Simulation summary

* Bi3SbS2Te4, sheet: HSEsol calculated band gap 1.2 eV
* CSi5 (P-6m2), boron atom occupying a silicon lattice site (BSi) (site 1 of 5), 3.33% B: DFT (r2SCAN) lattice constant a 3.525 Å, lattice constant c 18.01 Å, mean distance from the doped site to its nearest neighbour 1.692 Å, change in volume per atom -3.130 %
* gallium monophosphide (GaP): DFT (PBEsol) highest zone-centre vibration of the computed cell 364.9 cm⁻¹
* K4Ag2SbAs (Amm2): hybrid DFT (HSE06) (remark: doubtful: it includes the strain energy of another functional's geometry) energy of mixing from K2AgAs and K2AgSb in the Cmcm structure 3.082 meV/atom
* MgCdZnO3 (P2_1/m), copper atom occupying a cadmium lattice site (CuCd), 1 in 4: DFT (LDA) net spin moment of the cell 1 μB, largest spin moment on one atom 0.510 μB
* SnSi3(11-20) surface (R3m), 8.1 Å film, hydrogen-capped: HSEsol electron affinity 3.3 eV
* MgTaNbO6 (P4_2nm): HSE06@PBE calculated widest gap near the Fermi level 4.304 eV, calculated gap between filled and empty levels 4.304 eV
* SnSiO4(010) surface (Pc), 10.7 Å film: DFT (r2SCAN) ionization potential 8.3 eV
* Mg2AsBr (R3m): HSE06+D3(BJ) calculated widest gap near the Fermi level 0.816 eV, calculated gap between filled and empty levels 0.816 eV
* RhCo, (100)-oriented film, about 8 Å thick ({0001} on the underlying hexagonal axes): DFT (PBE) density of states within about 0.2 eV of the Fermi level 1.425 states/eV per atom, spin polarisation near the Fermi level -14.21 %, largest spin moment on one atom 1.877 μB
* Mo4SSe4Te3 (P3m1), neutral antisite selenium on the sulfur sublattice (SeS), 48-atom cell, from the pure elements: MACE-MPA-0+D3(BJ) (machine-learned potential) defect formation energy 0.2 eV
* WMoRu6 (P-6m2), neutral antisite tungsten on the ruthenium sublattice (WRu) (site 2 of 2), 24-atom cell, from the pure elements: DFT (PBEsol) defect formation energy 0.5 eV
* Co2Ir2C (P4/mmm): DFT (LDA) (remark: doubtful: the cell and its end members may not have kept one structure) energy of mixing from Co4C and Ir4C in the Pm-3m structure -47.78 meV/atom
* Ga4AlP5 (R3m): DFT (LDA) hole mass (harmonic mean over directions) 0.232 m_e, shear modulus (Hill average) 53.84 GPa, Young's modulus (Hill average) 134.7 GPa, elastic constant C11 171.7 GPa, elastic constant C12 54.58 GPa
* MgZn4O5 (Imm2), iron atom occupying a zinc lattice site (FeZn) (site 2 of 2), 12.5% Fe: DFT (PBEsol) lattice constant a 3.236 Å, lattice constant b 16.15 Å, lattice constant c 4.553 Å, mean distance from the doped site to its 4 nearest neighbours 1.959 Å, change in volume per atom 0.460 %
* HfZrN2 (C2/m): LDA (VWN) density of states within about 0.4 eV of the Fermi level 0.313 states/eV per atom
* InGaSe2 (Cm), isolated sheet, 2 layers: PBE+D3(BJ) cleavage energy 0.3 J/m²
* beta-trisilicon tetranitride: DFT (PBE) calculated smallest direct gap 4.541 eV [expt.: Si3N4 (Fd-3m): band gap 5.05 eV]
* beta-quartz germanium(IV) oxide: DFT (PBE) mean electron mass 0.38 electron masses
* Ga3Al2P4As(11-20) surface (R3m), 5.9 Å film: r²SCAN+D3(BJ)-ATM (remark: doubtful: it includes the strain energy of another functional's geometry) surface energy 1.1 J/m²
* β-tritin tetranitride (P6_3/m): PET-OMat-S (machine-learned potential) bulk modulus 110 GPa [expt.: Sn3N4 (Fd-3m): bulk modulus 158 GPa (powder, high-pressure X-ray diffraction in argon)]
* elemental silicon (Si), (110)-oriented surface, 5.8 Å film, hydrogen-capped: hybrid DFT (HSE06) calculated band gap 2.2 eV [expt.: bulk Si (adamantine, Fd-3m): band gap 1.12 eV (300 K)]
* Pb2SSe (R-3m), neutral Se-on-S antisite, 28-atom cell: hybrid DFT (HSE06) calculated widest gap near the Fermi level 1.043 eV, calculated gap between filled and empty levels 1.043 eV [expt.: undoped PbS0.5Se0.5 (alloy, Fm-3m): band gap 0.33 eV (300 K)]
* Ge5Si9 (Cm), neutral vacant germanium site (VGe) (site 3 of 5), 42-atom cell, Si-rich: DFT (r2SCAN) (remark: doubtful: it includes the strain energy of another functional's geometry) defect formation energy 3.1 eV
* BaAlSi (P-6m2), (11-20) surface, 6.4 Å film: DFT (PBEsol) surface energy 0.9 J/m²
* alpha-Ga4GeO8 (C2/m), neutral vacant gallium site (VGa) (6-fold site), 26-atom cell, from the pure elements: MACE-MPA-0+D3(BJ) (machine-learned potential) defect formation energy 10.0 eV
* Mg3ZnO4(11-20) surface (R-3m), 6.0 Å film: rigid-ion Morse (force field) surface energy 2.0 J/m²
* ReW2O9 (P-3m1): DFT (LDA) density of states within about 0.4 eV of the Fermi level 0.137 states/eV per atom, energy of mixing from ReO3 and WO3 in the Pm-3m structure -2.438 meV/atom
* In2AlN3 (Cmc2_1): PET-OMat-S (machine-learned potential) shear modulus (Hill average) 69.36 GPa, Young's modulus (Hill average) 178.3 GPa
* α-molybdenum diboride(11-20) surface (P6/mmm), 4.5 Å film: r²SCAN+rVV10 calculated band gap 0.0 eV [expt.: bulk MoB2 (hexagonal, P6/mmm): band gap 0 eV (metallic, no gap)]
* MgCuP(100) surface (Pnma), 12.9 Å film: PET-OMat-S (machine-learned potential) surface energy 0.8 J/m²
* HfNbS4 (P2/m), isolated sheet, 1 layer: DFT (LDA) work function 5.6 eV